Calculated properties

- Se6TlVW2 (space group P-62m), temperature: 300: Boltzmann equation in PET-MAD, on a structure that the potential relaxed and DFT didn't share of the lattice thermal conductivity that is tunnelling between modes at 300 K by the Boltzmann equation in a learned potential 1.41 %, share of the heat-carrying phonons' scattering that is by four-phonon collisions at 300 K by the Boltzmann equation in a learned potential 8.0 %, free path beyond which half of the heat is carried at 300 K by the Boltzmann equation in a learned potential 33.2 nm, lattice thermal conductivity along a at 300 K by the Boltzmann equation in a learned potential 7.26 W/(m K), lattice thermal conductivity along b at 300 K by the Boltzmann equation in a learned potential 7.26 W/(m K), lattice thermal conductivity along c at 300 K by the Boltzmann equation in a learned potential 0.63 W/(m K)
- AlGa5Os2 (space group Cmm2), temperature: 300: Boltzmann equation in PET-MAD, on a structure that the potential relaxed and DFT didn't share of the lattice thermal conductivity that is tunnelling between modes at 300 K by the Boltzmann equation in a learned potential 3.91 %, share of the heat-carrying phonons' scattering that is by four-phonon collisions at 300 K by the Boltzmann equation in a learned potential 4.3 %, free path beyond which half of the heat is carried at 300 K by the Boltzmann equation in a learned potential 61.7 nm, lattice thermal conductivity along a at 300 K by the Boltzmann equation in a learned potential 5.54 W/(m K), lattice thermal conductivity along b at 300 K by the Boltzmann equation in a learned potential 5.91 W/(m K), lattice thermal conductivity along c at 300 K by the Boltzmann equation in a learned potential 4.32 W/(m K)
- AcSSe (space group Pnma), temperature: 300: Boltzmann equation in PET-MAD, on a structure that the potential relaxed and DFT didn't share of the lattice thermal conductivity that is tunnelling between modes at 300 K by the Boltzmann equation in a learned potential 11.71 %, share of the heat-carrying phonons' scattering that is by four-phonon collisions at 300 K by the Boltzmann equation in a learned potential 9.8 %, free path beyond which half of the heat is carried at 300 K by the Boltzmann equation in a learned potential 10.1 nm, lattice thermal conductivity along a at 300 K by the Boltzmann equation in a learned potential 1.70 W/(m K), lattice thermal conductivity along b at 300 K by the Boltzmann equation in a learned potential 0.95 W/(m K), lattice thermal conductivity along c at 300 K by the Boltzmann equation in a learned potential 1.58 W/(m K)
- GeSe4Sn (space group P4122), temperature: 300: Boltzmann equation in PET-MAD, on a structure that the potential relaxed and DFT didn't share of the lattice thermal conductivity that is tunnelling between modes at 300 K by the Boltzmann equation in a learned potential 13.00 %, share of the heat-carrying phonons' scattering that is by four-phonon collisions at 300 K by the Boltzmann equation in a learned potential 4.0 %, free path beyond which half of the heat is carried at 300 K by the Boltzmann equation in a learned potential 47.8 nm, lattice thermal conductivity along a at 300 K by the Boltzmann equation in a learned potential 2.07 W/(m K), lattice thermal conductivity along b at 300 K by the Boltzmann equation in a learned potential 2.07 W/(m K), lattice thermal conductivity along c at 300 K by the Boltzmann equation in a learned potential 2.25 W/(m K)
- sodium cuprate(III) (space group Cmcm), temperature: 300: Boltzmann equation in PET-MAD, on a structure that the potential relaxed and DFT didn't share of the lattice thermal conductivity that is tunnelling between modes at 300 K by the Boltzmann equation in a learned potential 2.91 %, share of the heat-carrying phonons' scattering that is by four-phonon collisions at 300 K by the Boltzmann equation in a learned potential 16.2 %, free path beyond which half of the heat is carried at 300 K by the Boltzmann equation in a learned potential 14.8 nm, lattice thermal conductivity along a at 300 K by the Boltzmann equation in a learned potential 29.69 W/(m K), lattice thermal conductivity along b at 300 K by the Boltzmann equation in a learned potential 3.50 W/(m K), lattice thermal conductivity along c at 300 K by the Boltzmann equation in a learned potential 4.34 W/(m K)
- MgPtO3 (space group R3c), temperature: 300: Boltzmann equation in PET-MAD, on a structure that the potential relaxed and DFT didn't share of the lattice thermal conductivity that is tunnelling between modes at 300 K by the Boltzmann equation in a learned potential 0.64 %, share of the heat-carrying phonons' scattering that is by four-phonon collisions at 300 K by the Boltzmann equation in a learned potential 3.4 %, free path beyond which half of the heat is carried at 300 K by the Boltzmann equation in a learned potential 149.0 nm, lattice thermal conductivity along a at 300 K by the Boltzmann equation in a learned potential 37.49 W/(m K), lattice thermal conductivity along b at 300 K by the Boltzmann equation in a learned potential 37.49 W/(m K), lattice thermal conductivity along c at 300 K by the Boltzmann equation in a learned potential 45.05 W/(m K)
- Br3Cl4CsW3 (space group R3), temperature: 300: Boltzmann equation in PET-MAD, on a structure that the potential relaxed and DFT didn't share of the lattice thermal conductivity that is tunnelling between modes at 300 K by the Boltzmann equation in a learned potential 59.79 %, share of the heat-carrying phonons' scattering that is by four-phonon collisions at 300 K by the Boltzmann equation in a learned potential 19.3 %, free path beyond which half of the heat is carried at 300 K by the Boltzmann equation in a learned potential 7.5 nm, lattice thermal conductivity along a at 300 K by the Boltzmann equation in a learned potential 0.19 W/(m K), lattice thermal conductivity along b at 300 K by the Boltzmann equation in a learned potential 0.19 W/(m K), lattice thermal conductivity along c at 300 K by the Boltzmann equation in a learned potential 0.14 W/(m K)
- As3Ge16RbSi3 (space group R3m), temperature: 300: Boltzmann equation in PET-MAD, on a structure that the potential relaxed and DFT didn't share of the lattice thermal conductivity that is tunnelling between modes at 300 K by the Boltzmann equation in a learned potential 2.62 %, share of the heat-carrying phonons' scattering that is by four-phonon collisions at 300 K by the Boltzmann equation in a learned potential 5.1 %, free path beyond which half of the heat is carried at 300 K by the Boltzmann equation in a learned potential 183.2 nm, lattice thermal conductivity along a at 300 K by the Boltzmann equation in a learned potential 6.74 W/(m K), lattice thermal conductivity along b at 300 K by the Boltzmann equation in a learned potential 6.74 W/(m K), lattice thermal conductivity along c at 300 K by the Boltzmann equation in a learned potential 7.27 W/(m K)
- Al2KO4Tl (space group Pbca), temperature: 300: Boltzmann equation in PET-MAD, on a structure that the potential relaxed and DFT didn't share of the lattice thermal conductivity that is tunnelling between modes at 300 K by the Boltzmann equation in a learned potential 52.60 %, share of the heat-carrying phonons' scattering that is by four-phonon collisions at 300 K by the Boltzmann equation in a learned potential 11.0 %, free path beyond which half of the heat is carried at 300 K by the Boltzmann equation in a learned potential 1.4 nm, lattice thermal conductivity along a at 300 K by the Boltzmann equation in a learned potential 1.38 W/(m K), lattice thermal conductivity along b at 300 K by the Boltzmann equation in a learned potential 1.82 W/(m K), lattice thermal conductivity along c at 300 K by the Boltzmann equation in a learned potential 1.67 W/(m K)
- copper tantalum selenide (space group P-43m), temperature: 300: Boltzmann equation in PET-MAD, on a structure that the potential relaxed and DFT didn't share of the lattice thermal conductivity that is tunnelling between modes at 300 K by the Boltzmann equation in a learned potential 1.56 %, share of the heat-carrying phonons' scattering that is by four-phonon collisions at 300 K by the Boltzmann equation in a learned potential 14.1 %, free path beyond which half of the heat is carried at 300 K by the Boltzmann equation in a learned potential 194.3 nm, lattice thermal conductivity along a at 300 K by the Boltzmann equation in a learned potential 5.97 W/(m K), lattice thermal conductivity along b at 300 K by the Boltzmann equation in a learned potential 5.97 W/(m K), lattice thermal conductivity along c at 300 K by the Boltzmann equation in a learned potential 5.97 W/(m K)
- Al2GeTe (space group I-42d), temperature: 300: Boltzmann equation in PET-MAD, on a structure that the potential relaxed and DFT didn't share of the lattice thermal conductivity that is tunnelling between modes at 300 K by the Boltzmann equation in a learned potential 0.60 %, share of the heat-carrying phonons' scattering that is by four-phonon collisions at 300 K by the Boltzmann equation in a learned potential 9.2 %, free path beyond which half of the heat is carried at 300 K by the Boltzmann equation in a learned potential 390.2 nm, lattice thermal conductivity along a at 300 K by the Boltzmann equation in a learned potential 26.81 W/(m K), lattice thermal conductivity along b at 300 K by the Boltzmann equation in a learned potential 26.81 W/(m K), lattice thermal conductivity along c at 300 K by the Boltzmann equation in a learned potential 24.81 W/(m K)
- Ga2Sb4SiZn (space group I-4), temperature: 300: Boltzmann equation in PET-MAD, on a structure that the potential relaxed and DFT didn't share of the lattice thermal conductivity that is tunnelling between modes at 300 K by the Boltzmann equation in a learned potential 0.31 %, share of the heat-carrying phonons' scattering that is by four-phonon collisions at 300 K by the Boltzmann equation in a learned potential 13.8 %, free path beyond which half of the heat is carried at 300 K by the Boltzmann equation in a learned potential 818.5 nm, lattice thermal conductivity along a at 300 K by the Boltzmann equation in a learned potential 29.83 W/(m K), lattice thermal conductivity along b at 300 K by the Boltzmann equation in a learned potential 29.83 W/(m K), lattice thermal conductivity along c at 300 K by the Boltzmann equation in a learned potential 26.66 W/(m K)
- AlGa3N4 (space group I-42m), temperature: 300: Boltzmann equation in PET-MAD, on a structure that the potential relaxed and DFT didn't share of the lattice thermal conductivity that is tunnelling between modes at 300 K by the Boltzmann equation in a learned potential 0.12 %, share of the heat-carrying phonons' scattering that is by four-phonon collisions at 300 K by the Boltzmann equation in a learned potential 2.7 %, free path beyond which half of the heat is carried at 300 K by the Boltzmann equation in a learned potential 364.9 nm, lattice thermal conductivity along a at 300 K by the Boltzmann equation in a learned potential 121.73 W/(m K), lattice thermal conductivity along b at 300 K by the Boltzmann equation in a learned potential 121.73 W/(m K), lattice thermal conductivity along c at 300 K by the Boltzmann equation in a learned potential 115.68 W/(m K)
- Bi6O12Te (space group R-3), temperature: 300: Boltzmann equation in PET-MAD, on a structure that the potential relaxed and DFT didn't share of the lattice thermal conductivity that is tunnelling between modes at 300 K by the Boltzmann equation in a learned potential 16.34 %, share of the heat-carrying phonons' scattering that is by four-phonon collisions at 300 K by the Boltzmann equation in a learned potential 9.6 %, free path beyond which half of the heat is carried at 300 K by the Boltzmann equation in a learned potential 21.5 nm, lattice thermal conductivity along a at 300 K by the Boltzmann equation in a learned potential 1.72 W/(m K), lattice thermal conductivity along b at 300 K by the Boltzmann equation in a learned potential 1.72 W/(m K), lattice thermal conductivity along c at 300 K by the Boltzmann equation in a learned potential 3.37 W/(m K)
- FeP8Ru (space group P-1), temperature: 300: Boltzmann equation in PET-MAD, on a structure that the potential relaxed and DFT didn't share of the lattice thermal conductivity that is tunnelling between modes at 300 K by the Boltzmann equation in a learned potential 0.42 %, share of the heat-carrying phonons' scattering that is by four-phonon collisions at 300 K by the Boltzmann equation in a learned potential 2.6 %, free path beyond which half of the heat is carried at 300 K by the Boltzmann equation in a learned potential 97.2 nm, lattice thermal conductivity along a at 300 K by the Boltzmann equation in a learned potential 24.75 W/(m K), lattice thermal conductivity along b at 300 K by the Boltzmann equation in a learned potential 23.38 W/(m K), lattice thermal conductivity along c at 300 K by the Boltzmann equation in a learned potential 29.46 W/(m K)
- NaYHf2N4 (space group R-3m), temperature: 300: Boltzmann equation in PET-MAD, on a structure that the potential relaxed and DFT didn't share of the lattice thermal conductivity that is tunnelling between modes at 300 K by the Boltzmann equation in a learned potential 2.42 %, share of the heat-carrying phonons' scattering that is by four-phonon collisions at 300 K by the Boltzmann equation in a learned potential 7.8 %, free path beyond which half of the heat is carried at 300 K by the Boltzmann equation in a learned potential 19.9 nm, lattice thermal conductivity along a at 300 K by the Boltzmann equation in a learned potential 13.76 W/(m K), lattice thermal conductivity along b at 300 K by the Boltzmann equation in a learned potential 13.76 W/(m K), lattice thermal conductivity along c at 300 K by the Boltzmann equation in a learned potential 3.13 W/(m K)
- La3YW4B16 (space group Pm), temperature: 300: Boltzmann equation in PET-MAD, on a structure that the potential relaxed and DFT didn't share of the lattice thermal conductivity that is tunnelling between modes at 300 K by the Boltzmann equation in a learned potential 0.67 %, share of the heat-carrying phonons' scattering that is by four-phonon collisions at 300 K by the Boltzmann equation in a learned potential 3.5 %, free path beyond which half of the heat is carried at 300 K by the Boltzmann equation in a learned potential 186.1 nm, lattice thermal conductivity along a at 300 K by the Boltzmann equation in a learned potential 29.67 W/(m K), lattice thermal conductivity along b at 300 K by the Boltzmann equation in a learned potential 36.56 W/(m K), lattice thermal conductivity along c at 300 K by the Boltzmann equation in a learned potential 25.16 W/(m K)
- Be3Te4Zn (space group I-42m), temperature: 300: Boltzmann equation in PET-MAD, on a structure that the potential relaxed and DFT didn't share of the lattice thermal conductivity that is tunnelling between modes at 300 K by the Boltzmann equation in a learned potential 0.31 %, share of the heat-carrying phonons' scattering that is by four-phonon collisions at 300 K by the Boltzmann equation in a learned potential 7.5 %, free path beyond which half of the heat is carried at 300 K by the Boltzmann equation in a learned potential 210.9 nm, lattice thermal conductivity along a at 300 K by the Boltzmann equation in a learned potential 23.92 W/(m K), lattice thermal conductivity along b at 300 K by the Boltzmann equation in a learned potential 23.92 W/(m K), lattice thermal conductivity along c at 300 K by the Boltzmann equation in a learned potential 20.94 W/(m K)
- Cu2HgSe4Si (space group I-42m), temperature: 300: Boltzmann equation in PET-MAD, on a structure that the potential relaxed and DFT didn't share of the lattice thermal conductivity that is tunnelling between modes at 300 K by the Boltzmann equation in a learned potential 7.89 %, share of the heat-carrying phonons' scattering that is by four-phonon collisions at 300 K by the Boltzmann equation in a learned potential 21.8 %, free path beyond which half of the heat is carried at 300 K by the Boltzmann equation in a learned potential 49.5 nm, lattice thermal conductivity along a at 300 K by the Boltzmann equation in a learned potential 1.48 W/(m K), lattice thermal conductivity along b at 300 K by the Boltzmann equation in a learned potential 1.48 W/(m K), lattice thermal conductivity along c at 300 K by the Boltzmann equation in a learned potential 1.24 W/(m K)
- GaNaP2Sn (space group P63mc), temperature: 300: Boltzmann equation in PET-MAD, on a structure that the potential relaxed and DFT didn't share of the lattice thermal conductivity that is tunnelling between modes at 300 K by the Boltzmann equation in a learned potential 1.24 %, share of the heat-carrying phonons' scattering that is by four-phonon collisions at 300 K by the Boltzmann equation in a learned potential 12.3 %, free path beyond which half of the heat is carried at 300 K by the Boltzmann equation in a learned potential 32.8 nm, lattice thermal conductivity along a at 300 K by the Boltzmann equation in a learned potential 8.15 W/(m K), lattice thermal conductivity along b at 300 K by the Boltzmann equation in a learned potential 8.15 W/(m K), lattice thermal conductivity along c at 300 K by the Boltzmann equation in a learned potential 1.53 W/(m K)
- CuSe2Ta (space group P63mc), temperature: 300: Boltzmann equation in PET-MAD, on a structure that the potential relaxed and DFT didn't share of the lattice thermal conductivity that is tunnelling between modes at 300 K by the Boltzmann equation in a learned potential 2.65 %, share of the heat-carrying phonons' scattering that is by four-phonon collisions at 300 K by the Boltzmann equation in a learned potential 11.5 %, free path beyond which half of the heat is carried at 300 K by the Boltzmann equation in a learned potential 75.0 nm, lattice thermal conductivity along a at 300 K by the Boltzmann equation in a learned potential 4.51 W/(m K), lattice thermal conductivity along b at 300 K by the Boltzmann equation in a learned potential 4.51 W/(m K), lattice thermal conductivity along c at 300 K by the Boltzmann equation in a learned potential 2.59 W/(m K)
- ZnBeS2 (space group P3m1), temperature: 300: Boltzmann equation in PET-MAD, on a structure that the potential relaxed and DFT didn't share of the lattice thermal conductivity that is tunnelling between modes at 300 K by the Boltzmann equation in a learned potential 0.00 %, share of the heat-carrying phonons' scattering that is by four-phonon collisions at 300 K by the Boltzmann equation in a learned potential 7.0 %, free path beyond which half of the heat is carried at 300 K by the Boltzmann equation in a learned potential 145.4 nm, lattice thermal conductivity along a at 300 K by the Boltzmann equation in a learned potential 30.25 W/(m K), lattice thermal conductivity along b at 300 K by the Boltzmann equation in a learned potential 30.25 W/(m K), lattice thermal conductivity along c at 300 K by the Boltzmann equation in a learned potential 23.59 W/(m K)
- zinc cobaltite (space group Fd-3m), temperature: 300: Boltzmann equation in PET-MAD, on a structure that the potential relaxed and DFT didn't share of the lattice thermal conductivity that is tunnelling between modes at 300 K by the Boltzmann equation in a learned potential 1.45 %, share of the heat-carrying phonons' scattering that is by four-phonon collisions at 300 K by the Boltzmann equation in a learned potential 4.1 %, free path beyond which half of the heat is carried at 300 K by the Boltzmann equation in a learned potential 174.3 nm, lattice thermal conductivity along a at 300 K by the Boltzmann equation in a learned potential 54.72 W/(m K), lattice thermal conductivity along b at 300 K by the Boltzmann equation in a learned potential 54.72 W/(m K), lattice thermal conductivity along c at 300 K by the Boltzmann equation in a learned potential 54.72 W/(m K)
- delafossite copper indium oxide, temperature: 300, grain: 50: Boltzmann equation in PET-MAD, on a structure that the potential relaxed and DFT didn't share of the lattice thermal conductivity that is tunnelling between modes at 300 K by the Boltzmann equation in a learned potential 0.65 %, share of the heat-carrying phonons' scattering that is by four-phonon collisions at 300 K by the Boltzmann equation in a learned potential 8.8 %, free path beyond which half of the heat is carried at 300 K by the Boltzmann equation in a learned potential 64.7 nm, lattice thermal conductivity along a at 300 K by the Boltzmann equation in a learned potential 14.55 W/(m K), lattice thermal conductivity along b at 300 K by the Boltzmann equation in a learned potential 14.55 W/(m K), lattice thermal conductivity along c at 300 K by the Boltzmann equation in a learned potential 24.34 W/(m K)
- Al7LaO12 (space group R-3), temperature: 300: Boltzmann equation in PET-MAD, on a structure that the potential relaxed and DFT didn't share of the lattice thermal conductivity that is tunnelling between modes at 300 K by the Boltzmann equation in a learned potential 13.64 %, share of the heat-carrying phonons' scattering that is by four-phonon collisions at 300 K by the Boltzmann equation in a learned potential 4.3 %, free path beyond which half of the heat is carried at 300 K by the Boltzmann equation in a learned potential 10.7 nm, lattice thermal conductivity along a at 300 K by the Boltzmann equation in a learned potential 5.97 W/(m K), lattice thermal conductivity along b at 300 K by the Boltzmann equation in a learned potential 5.97 W/(m K), lattice thermal conductivity along c at 300 K by the Boltzmann equation in a learned potential 7.38 W/(m K)
- Cs2Se4Zn3 (space group Ibam), temperature: 300: Boltzmann equation in PET-MAD, on a structure that the potential relaxed and DFT didn't share of the lattice thermal conductivity that is tunnelling between modes at 300 K by the Boltzmann equation in a learned potential 16.10 %, share of the heat-carrying phonons' scattering that is by four-phonon collisions at 300 K by the Boltzmann equation in a learned potential 14.4 %, free path beyond which half of the heat is carried at 300 K by the Boltzmann equation in a learned potential 10.9 nm, lattice thermal conductivity along a at 300 K by the Boltzmann equation in a learned potential 1.03 W/(m K), lattice thermal conductivity along b at 300 K by the Boltzmann equation in a learned potential 1.00 W/(m K), lattice thermal conductivity along c at 300 K by the Boltzmann equation in a learned potential 0.65 W/(m K)
- Ag2Ni2O6Te (space group C2/m), temperature: 300: Boltzmann equation in PET-OMat, on a structure that the potential relaxed and DFT didn't share of the lattice thermal conductivity that is tunnelling between modes at 300 K by the Boltzmann equation in a learned potential 1.39 %, share of the heat-carrying phonons' scattering that is by four-phonon collisions at 300 K by the Boltzmann equation in a learned potential 10.0 %, free path beyond which half of the heat is carried at 300 K by the Boltzmann equation in a learned potential 61.6 nm, lattice thermal conductivity along a at 300 K by the Boltzmann equation in a learned potential 11.38 W/(m K), lattice thermal conductivity along b at 300 K by the Boltzmann equation in a learned potential 13.24 W/(m K), lattice thermal conductivity along c at 300 K by the Boltzmann equation in a learned potential 14.48 W/(m K)
- AlBe2CuSe4 (space group I-4), temperature: 300: Boltzmann equation in PET-MAD, on a structure that the potential relaxed and DFT didn't share of the lattice thermal conductivity that is tunnelling between modes at 300 K by the Boltzmann equation in a learned potential 0.77 %, share of the heat-carrying phonons' scattering that is by four-phonon collisions at 300 K by the Boltzmann equation in a learned potential 10.7 %, free path beyond which half of the heat is carried at 300 K by the Boltzmann equation in a learned potential 230.1 nm, lattice thermal conductivity along a at 300 K by the Boltzmann equation in a learned potential 12.98 W/(m K), lattice thermal conductivity along b at 300 K by the Boltzmann equation in a learned potential 12.98 W/(m K), lattice thermal conductivity along c at 300 K by the Boltzmann equation in a learned potential 11.61 W/(m K)
- HfNb3O6 (space group R-3), temperature: 300: Boltzmann equation in PET-MAD, on a structure that the potential relaxed and DFT didn't share of the lattice thermal conductivity that is tunnelling between modes at 300 K by the Boltzmann equation in a learned potential 2.55 %, share of the heat-carrying phonons' scattering that is by four-phonon collisions at 300 K by the Boltzmann equation in a learned potential 4.6 %, free path beyond which half of the heat is carried at 300 K by the Boltzmann equation in a learned potential 100.0 nm, lattice thermal conductivity along a at 300 K by the Boltzmann equation in a learned potential 7.94 W/(m K), lattice thermal conductivity along b at 300 K by the Boltzmann equation in a learned potential 7.94 W/(m K), lattice thermal conductivity along c at 300 K by the Boltzmann equation in a learned potential 10.17 W/(m K)
- Ga3KP4Sn (space group P3m1), temperature: 300: Boltzmann equation in PET-MAD, on a structure that the potential relaxed and DFT didn't share of the lattice thermal conductivity that is tunnelling between modes at 300 K by the Boltzmann equation in a learned potential 0.68 %, share of the heat-carrying phonons' scattering that is by four-phonon collisions at 300 K by the Boltzmann equation in a learned potential 12.4 %, free path beyond which half of the heat is carried at 300 K by the Boltzmann equation in a learned potential 51.7 nm, lattice thermal conductivity along a at 300 K by the Boltzmann equation in a learned potential 13.91 W/(m K), lattice thermal conductivity along b at 300 K by the Boltzmann equation in a learned potential 13.91 W/(m K), lattice thermal conductivity along c at 300 K by the Boltzmann equation in a learned potential 3.17 W/(m K)
- HfSiO4 (space group I41/amd), temperature: 300: Boltzmann equation in PET-MAD, on a structure that the potential relaxed and DFT didn't share of the lattice thermal conductivity that is tunnelling between modes at 300 K by the Boltzmann equation in a learned potential 1.87 %, share of the heat-carrying phonons' scattering that is by four-phonon collisions at 300 K by the Boltzmann equation in a learned potential 3.3 %, free path beyond which half of the heat is carried at 300 K by the Boltzmann equation in a learned potential 87.6 nm, lattice thermal conductivity along a at 300 K by the Boltzmann equation in a learned potential 18.76 W/(m K), lattice thermal conductivity along b at 300 K by the Boltzmann equation in a learned potential 18.76 W/(m K), lattice thermal conductivity along c at 300 K by the Boltzmann equation in a learned potential 26.93 W/(m K) [expt.: thermal conductivity 11 W/(m K) (polycrystal, 295 K)]
- Cu3Pb3S16SbSn3Sr3 (space group R3c), temperature: 300: Boltzmann equation in PET-MAD, on a structure that the potential relaxed and DFT didn't share of the lattice thermal conductivity that is tunnelling between modes at 300 K by the Boltzmann equation in a learned potential 57.92 %, share of the heat-carrying phonons' scattering that is by four-phonon collisions at 300 K by the Boltzmann equation in a learned potential 12.4 %, free path beyond which half of the heat is carried at 300 K by the Boltzmann equation in a learned potential 25.4 nm, lattice thermal conductivity along a at 300 K by the Boltzmann equation in a learned potential 0.40 W/(m K), lattice thermal conductivity along b at 300 K by the Boltzmann equation in a learned potential 0.40 W/(m K), lattice thermal conductivity along c at 300 K by the Boltzmann equation in a learned potential 0.42 W/(m K)